Calculated properties

* WMoSe₄, 2D form: PBEsol ionisation energy 5.05 eV
* GeBiSb₃Te₇ (P3m1), (0001)-plane biaxial strain: +1%: rev-vdW-DF2 ΔE vs. the undeformed cell 1.317 meV/atom, ⟨σ∥⟩ (tension positive) 0.674 GPa
* InGa₃Te₄ (P3m1): SevenNet-l3i5+D3(BJ) (machine-learned potential) bulk modulus 28 GPa
* Sr5In4Al (P4/mmm), on the lattice of Sr5Cd4Al: PBE calculated E_gap 0.00 eV
* Re₃S₄Se₂, 2D form: PBE electronic DOS in a window of about ±0.2 eV centered on the Fermi energy 0.409 states/eV per atom
* In₂GaAlN₄ (Pm), +2% [001] uniaxial strain: PBEsol a-axis lattice constant 5.451 Å, unit-cell parameter b 3.309 Å, c 5.883 Å, mass per unit volume 5.982 g/cc, nearest-neighbor distance averaged over all atoms 1.970 Å, minimum first-shell coordination distance d_min of Ga 1.923 Å
* VOF₃ (Pnc2), (100)-plane biaxial strain: -0.75%: PBE calculated E_gap 2.18 eV
* Au2Pb (Fd-3m), +1.2% biaxial strain in the (110) plane: WC average volume per atom 21.5 Å^3/atom; vs experiment: unstrained Au2Pb (Fd-3m): volume = 20.75 Å³/atom (diffraction)
* YScFe4 (F-43m): r²SCAN calculated E_gap 0.00 eV
* Ca₂ZrSnO₆ (P4/mmm): AM05 average volume per atom 13.5 Å^3/atom
* Na₄Mn₄PAs₃ (P4mm), (100)-plane biaxial strain: +0.8%: PBEsol c 14.06 Å, mass per unit volume 4.183 g/cc, nearest-neighbor distance averaged over all atoms 2.634 Å, minimum first-shell coordination distance d_min of Na 3.021 Å, maximum first-shell Na–neighbour separation r_max 3.519 Å, lattice strain perpendicular to the (100) planes -0.328 %
* SnSi₄Ge₅ (I-4m2): PET-OMAD-S (machine-learned potential) polycrystalline shear modulus in the Voigt-Reuss-Hill approximation 36.92 GPa, E_Hill 94.01 GPa, elastic stiffness c11 126.6 GPa, elastic stiffness c12 30.81 GPa, elastic stiffness c13 50.56 GPa, elastic stiffness c33 104.6 GPa
* LaFeCu₄In (R-3m): PBE largest local spin magnetic moment μ_spin 2.530 μB
* TaW₃Ag (Cm), -1% [001] uniaxial strain: r²SCAN ΔE vs. the undeformed cell 1.878 meV/atom, stress along the uniaxial loading direction (positive for tension) -3.662 GPa
* PtCu₄Al₂ (R3m), +0.8% [0001] uniaxial strain: PBEsol a-axis lattice constant 2.698 Å, c 44.00 Å, mass per unit volume 9.039 g/cc, nearest-neighbor distance averaged over all atoms 2.546 Å, minimum first-shell coordination distance d_min of Pt 2.646 Å, maximum first-shell Pt–neighbour separation r_max 2.698 Å
* TiSnN₂ (R-3m), at 7.5 gigapascals: r²SCAN electronic DOS in a window of about ±0.2 eV centered on the Fermi energy 0.158 states/eV per atom, ⟨vF⟩ 2.892 10⁵ m/s
* Bi₄Sb₂Te₉ (C2/m): PBE+D3(BJ) minimum first-shell coordination distance d_min of Bi 3.063 Å, maximum first-shell Bi–neighbour separation r_max 3.243 Å
* InGaAsSb (Pmm2): PBEsol bulk modulus 53 GPa
* W₂Mo₂S₃Se₅ (P3m1), (0001)-plane biaxial strain: -1%: PBE+D3(BJ) average volume per atom 18.6 Å^3/atom
* HfNb (Pm-3m): PBE (remark: doubtful: it includes the strain energy of another functional's geometry) total-energy difference E − E_C2/m -52.13 meV/atom
* GeSi2 (C2/m), -3% biaxial strain in the (001) plane: GFN1-xTB (tight binding) (remark: without LO-TO splitting) highest Γ-point phonon frequency 467 cm-1
* Cd₃PSb (Cmme): PET-OMAD-S (machine-learned potential) bulk modulus 40 GPa
* Ba2HfTe4 (I4/mmm): MACE-MPA-0 (machine-learned potential) formation energy per atom -1.33 eV per atom
* Fe₅B₂Si (I4/mcm): revTPSS electronic DOS in a window of about ±0.4 eV centered on the Fermi energy 0.741 states/eV per atom, spin polarisation in the vicinity of the Fermi level -38.85 %, largest local spin magnetic moment μ_spin 2.223 μB